When Al2PSb (P-4m2, #115) (at 2 GPa) is calculated with PBE+D3 (remark: doubtful), the electron effective mass is 0.22 m_e. We ran DFT (PBEsol) on C15 TaV2 (remark: without LO-TO splitting) and found that its highest zone-center phonon is 374 cm-1. When B2 PdCu is calculated with DFT (PBEsol) (remark: without LO-TO splitting), the highest zone-center phonon is 223 cm-1. When rock-salt RbBr (Fm-3m, #225) (at 1.5 GPa) is calculated with PW91, the computed band gap is 4.61 eV. Experiment gives RbBr (Fm-3m) at ambient pressure a band gap of 7.7 eV (single crystal). We ran DFT (PBEsol) on WMoN (R3m, #160) and found that its density of states within about 0.2 eV of the Fermi level is 0.543 states/eV per atom, its mean Fermi velocity is 4.074 10⁵ m/s, its Drude plasma energy (mean over directions) is 4.695 eV, its Drude plasma energy (in the basal plane) is 5.012 eV, its Drude plasma energy (along c) is 3.986 eV and its resistivity times mean free path, ρλ (mean over directions) is 10.30 10⁻¹⁶ Ω m². We ran DFT (PBEsol) on B2PSb (R3m, #160) (+3% uniaxial strain along [0001]) and found that its lattice constant a is 3.441 Å, its lattice constant c is 17.50 Å, its density is 4.840 g/cm³, its mean distance to the nearest neighbour is 2.046 Å, its shortest distance from B to its first shell of neighbours is 1.959 Å and its longest distance from B to its first shell of neighbours is 2.341 Å. We ran DFT (PBEsol) on ZnO (F-43m, #216) and found that its bulk modulus is 145 GPa. As measured, ZnO (wurtzite, P63mc) has a bulk modulus of 142.6 GPa (x-ray diffraction under pressure). We ran DFT (PBE) on wurtzite MgSe (P63mc, #186) and found that its formation energy is -1.26 eV/atom. When MgSe (phase not stated) is measured, the formation enthalpy is -65.2 kcal/mol, or -1.41 eV/atom (298 K).